According to DFT (PBEsol), monoclinic Ta$_{2}$O$_{5}$ (C2/m, No. 12) (-1.6% uniaxial strain along [010]) has a V/N of 18 Å^3/atom. Measurements on unstrained Ta2O5 (Pmmm) find a volume of 12.73 Å³/atom (diffraction).

At the DFT (PBEsol) level, rhombohedral KLaTe$_{2}$ (R$\bar{3}$m, No. 166) (-3% uniaxial strain along [1-100], other dimensions held) shows a uniaxial normal stress (compression negative) of -1.703 GPa.

At the PET-OMat-S (machine-learned potential) level, hexagonal CaGa$_{2}$ (P6$_{3}$/mmc, No. 194) (+2% biaxial strain in the (0001) plane) (remark: without LO-TO splitting) shows a highest phonon wavenumber at q = 0 (without LO–TO splitting) of 223 cm-1.

According to RPBE, orthorhombic ordered Sc$_{0.5}$Al$_{0.5}$N (Pna2$_{1}$, No. 33) has a V/N of 13 Å^3/atom.

At the PET-OMAD-S (machine-learned potential) level, rhombohedral GaAlO$_{3}$ (R$\bar{3}$, No. 148) shows a V/N of 9 Å^3/atom.

According to PET-MAD-S 1.6+D3(BJ) (machine-learned potential), hexagonal WSSe (P$\bar{6}$m2, No. 187) has a V/N of 19 Å^3/atom.

At the GFN1-xTB (tight binding) level, MoSeS (C2/m) (+1% biaxial strain in the (100) plane) (remark: doubtful: it relaxed to a cell whose proportions differ from the given one's by over 8%) shows an average electron effective mass of 0.85 m_0.

According to DFT (PBE), rhombohedral Co$_{3}$NiGeSi$_{3}$ (R3, No. 146) has a density of electronic states g(E) within roughly 0.2 eV on either side of the Fermi level of 0.407 states/eV per atom.